Simulation summary

Within DFT-PBEsol, ordered Ba₀.₅Ca₀.₅TiO₃ in #123 (ordered P4/mmm structure with 67% unlike-atom pairs) is found to have a mean atomic volume of 12 Å3/atom. the molybdenum ruthenium nickel silicide Mo₃RuNi₂Si₃ in #156 (ε_biax = +0.5% in the (0001) plane) was studied in SevenNet-l3i5 (machine-learned potential), where its mean atomic volume equals 15 Å3/atom. Within r2SCAN+rVV10, the titanium tantalum silicide TiTaSi₂ in #123 is found to have a mean atomic volume of 17 Å3/atom. Ga₆AlN₃As₄ in #160 was studied in PET-OMat-S (machine-learned potential), where its mean atomic volume equals 18 Å3/atom. Hf2AgCd in P4mm (-1.5% biaxial strain in the (001) plane) was studied in PET-OMAD-S (machine-learned potential), where its mean atomic volume equals 20 Å3/atom. CoPt₃GeSi₃ in #6 (ε_biax = +2% in the (010) plane) was studied in SevenNet-0 (machine-learned potential), where its mean atomic volume equals 15 Å3/atom. SnSi4CGe4 in R3m was studied in PET-MAD-S 1.6 (machine-learned potential), where its mean atomic volume equals 20 Å3/atom. HfTi3C3N in R3m was studied in PET-OMat-S (machine-learned potential), where its mean atomic volume equals 11 Å3/atom. the chromium nitride CrN in #139 was studied in PET-OMat-S (machine-learned potential), where its mean atomic volume equals 9 Å3/atom. As measured, CrN (Fm-3m) has a volume of 8.92 Å³/atom (diffraction). TiSiO₄ in #65 was studied in PBE+U, where its mean atomic volume equals 9 Å3/atom. Within DFT-PBE, the scandium yttrium nitride ScYN₂ in #156 is found to have a mean atomic volume of 16 Å3/atom. rutile SnO2 in P42/mnm was studied in DFT (r2SCAN), where its mean atomic volume equals 12 Å3/atom. When it is measured, the volume is 11.92 Å³/atom (diffraction). Within DFT-PBE, the zirconium niobium nitride Zr₂Nb₃N₅ in #166 is found to have a mean atomic volume of 11 Å3/atom. Ga₂BAs₃ in #156 (ε_biax = +2.4% in the (101̄0) plane) was studied in PBE+D3, where its mean atomic volume equals 21 Å3/atom. Within DFT-PBEsol, ordered Ge₂.₅Si₀.₅N₄ in #166 is found to have a mean atomic volume of 10 Å3/atom. Within SevenNet-0 (machine-learned potential), the manganese sulfide MnS in #166 (ε_biax = -3.6% in the (0001) plane) is found to have a mean atomic volume of 16 Å3/atom. Measurements on unstrained MnS (F-43m) find a volume of 21.95 Å³/atom (diffraction). Within DFT-PBEsol, NbPF in Cmmm is found to have a mean atomic volume of 16 Å3/atom. Pb₃SeO₆ in #11 was studied in rev-vdW-DF2, where its mean atomic volume equals 17 Å3/atom. Within EAM (force field), CoPtCu2 in Pmmm is found to have a mean atomic volume of 12 Å3/atom. BeCd3S2Se2 in P3m1 was studied in DFT-PBEsol, where its mean atomic volume equals 24 Å3/atom. the sodium strontium cadmium antimonide Na₂SrCdSb₂ in #26 was studied in DFT-PBEsol, where its mean atomic volume equals 29 Å3/atom. Within DFT-PBEsol, VMn2 in P-3m1 is found to have a mean atomic volume of 11 Å3/atom. Within PET-OMat-S (machine-learned potential), InGa₅P₃Sb₃ in #8 is found to have a mean atomic volume of 26 Å3/atom. ordered ZnTe₀.₇₅Se₀.₂₅ in #221 was studied in SevenNet-0 (machine-learned potential), where its mean atomic volume equals 23 Å3/atom. ordered Hf₀.₅Ti₀.₅O₂ in #47 (uniaxial strain ε = -3.6% along [100]) was studied in CHGNet 0.3.0 (machine-learned potential), where its mean atomic volume equals 12 Å3/atom. Within DFT-PBEsol, AlSi₂Se₆ in #21 is found to have a mean atomic volume of 32 Å3/atom. Within DFT-PBE, Ni3Sn4 in C2/m is found to have a mean atomic volume of 18 Å3/atom. In experiments on Ni3Sn4 (C2/m), the volume is 17.86 Å³/atom (diffraction). W2Mo2Se7Te in Pm was studied in GFN1-xTB (tight binding), where its mean atomic volume equals 19 Å3/atom. the W-Fe compound WFe in #65 (uniaxial strain ε = -1% along [001]) was studied in DFT-PBEsol, where its mean atomic volume equals 13 Å3/atom. TiVMoN3 in P3m1 (at 6 GPa) was studied in PET-OMAD-S (machine-learned potential), where its mean atomic volume equals 9 Å3/atom. Within DFT-PBE, the Li-Er-Co-Ni compound Li₄Er₄Co₇Ni₃ in #166 is found to have a mean atomic volume of 14 Å3/atom. the yttrium vanadium oxide YVO₃ in #74 was studied in CHGNet 0.3.0 (machine-learned potential), where its mean atomic volume equals 12 Å3/atom. In the lab, YVO3 (Pnma) shows a volume of 11.14 Å³/atom (diffraction).